Simulation summary

tetragonal ordered Hf0.5Zr0.5O2 in P4/mmm | HSE06@PBE | calculated smallest valence-to-conduction band gap at the same k-point: 5.220 eV
orthorhombic Mg5ZnS6 in Cmmm | PBEsol+D3 | calculated smallest valence-to-conduction band gap at the same k-point: 1.762 eV
cubic Cu3NbSe4 in P-43m, lattice fixed to that of Cu3NbS4 | HSE06 | calculated smallest valence-to-conduction band gap at the same k-point: 2.552 eV [experimental value: unstrained Cu3NbSe4 (P-43m): smallest direct gap 2.45 eV (powder, optical absorption)]
Mg3ZnO4 in P4/mmm | PBE0 | calculated smallest valence-to-conduction band gap at the same k-point: 5.715 eV
tetragonal NaAgCl2 in P4/mmm, under biaxial strain of +1.6% in the (110) plane | PBE | calculated smallest valence-to-conduction band gap at the same k-point: 3.079 eV
monoclinic InGaAlN3 in Cm | PBEsol | calculated smallest valence-to-conduction band gap at the same k-point: 1.250 eV
zinc-blende ZnS | HSE06@PBE | calculated smallest valence-to-conduction band gap at the same k-point: 3.156 eV [experimental value: band gap 3.7 eV (zincblende, 300 K)]
trigonal MgZn2Se3 in P3m1 | PBEsol | calculated smallest valence-to-conduction band gap at the same k-point: 1.306 eV
orthorhombic SrMgF4 in Cmc2_1 | HSE06@PBE | calculated smallest valence-to-conduction band gap at the same k-point: 8.892 eV
Se in P3121, -2.4% biaxial strain in the (0001) plane, other dimensions held | HSE06@PBE | calculated smallest valence-to-conduction band gap at the same k-point: 0.919 eV [experimental value: unstrained Se (P3221): smallest direct gap 1.95 eV (at an unstated temperature)]
Ba4Zr3SnO12 in P4/mmm, +2% biaxial strain in the (001) plane, other dimensions held | PBE0@PBE | calculated smallest valence-to-conduction band gap at the same k-point: 5.113 eV
tetragonal GaBAs2 in P-4m2 | mBJ | calculated smallest valence-to-conduction band gap at the same k-point: 1.198 eV
HP3-SiS2 | GW (G₀W₀@PBE) | calculated smallest valence-to-conduction band gap at the same k-point: 4.345 eV
CuAu-ordered In0.5Ga0.5P in P-4m2 | GW (G₀W₀@PBE) | calculated smallest valence-to-conduction band gap at the same k-point: 1.627 eV [experimental value: In0.5Ga0.5P (alloy, F-43m): band gap 1.92 eV (298 K, totally disordered alloy, near 1:1 Ga:In)]
hexagonal Ca5As3H in P6_3/mcm | B3LYP | calculated smallest valence-to-conduction band gap at the same k-point: 1.655 eV
zinc-blende CdTe in F-43m, +3.6% uniaxial strain parallel to [001] | rSCAN | calculated smallest valence-to-conduction band gap at the same k-point: 1.012 eV [experimental value: unstrained CdTe (F-43m): band gap 1.5 eV (bulk)]
Mo4S4Se3Te in Pm | LDA | calculated smallest valence-to-conduction band gap at the same k-point: 1.155 eV
Ga4Al4P3As5 in Pm, +1.6% uniaxial strain along [010] | HSE06@PBE | calculated smallest valence-to-conduction band gap at the same k-point: 1.677 eV
monoclinic ordered Ge0.5Si0.5O2 in C2, under biaxial strain of -0.75% in the (001) plane | PBE+D3(BJ) | calculated smallest valence-to-conduction band gap at the same k-point: 4.204 eV
orthorhombic ordered SnZr0.5Ti0.5O3 in Amm2 | HSEsol | calculated smallest valence-to-conduction band gap at the same k-point: 2.694 eV
orthorhombic ScSbO4 in Cmmm | WC | calculated smallest valence-to-conduction band gap at the same k-point: 1.384 eV
cubic ordered Cd0.5Zn0.5Ga2O4 in F-43m, +1.2% uniaxial strain parallel to [110] | HSE06@PBE | calculated smallest valence-to-conduction band gap at the same k-point: 3.545 eV
hexagonal WSnS4 in P-6m2 | HSE03 | calculated smallest valence-to-conduction band gap at the same k-point: 1.454 eV
cubic Ba2SnTiO6 in Fm-3m | GW (G₀W₀@PBE) | calculated smallest valence-to-conduction band gap at the same k-point: 4.231 eV
BiSbTe3, sheet, ΔL/L_0 = +1.5% along the in-plane direction orthogonal to a shortest lattice vector, other dimensions clamped | LDA | calculated smallest valence-to-conduction band gap at the same k-point: 0.840 eV
orthorhombic ordered Zr0.25Ti0.75O2 in C222, +2.4% (100) biaxial strain, out-of-plane dimension fixed | GFN1-xTB (tight binding) | calculated smallest valence-to-conduction band gap at the same k-point: 1.731 eV
orthorhombic ordered Hf0.25Zr0.25Ti0.5O2 in C222 | r2SCAN | calculated smallest valence-to-conduction band gap at the same k-point: 2.573 eV
Ga4TeSe3 in P3m1, +2.25% uniaxial strain along [11-20], other dimensions held | HSE06@PBE (remark: doubtful: the step to a band edge, which was taken from another method's bands, may not hold here) | calculated smallest valence-to-conduction band gap at the same k-point: 0.485 eV
SrCuN in P63/mmc | HSEsol | calculated smallest valence-to-conduction band gap at the same k-point: 0.616 eV
tetragonal ordered BaZr0.5Ti0.5O3 in P4mm, -2% uniaxial strain parallel to [100] | LDA | calculated smallest valence-to-conduction band gap at the same k-point: 2.474 eV
1T-HfS2 in P-3m1, +1.5% biaxial strain in the (0001) plane | GW (G₀W₀@PBE) | calculated smallest valence-to-conduction band gap at the same k-point: 2.929 eV
monoclinic ordered ScTa0.5Nb0.5O4 in P2, -2.25% uniaxial strain parallel to [001] | r2SCAN | calculated smallest valence-to-conduction band gap at the same k-point: 4.248 eV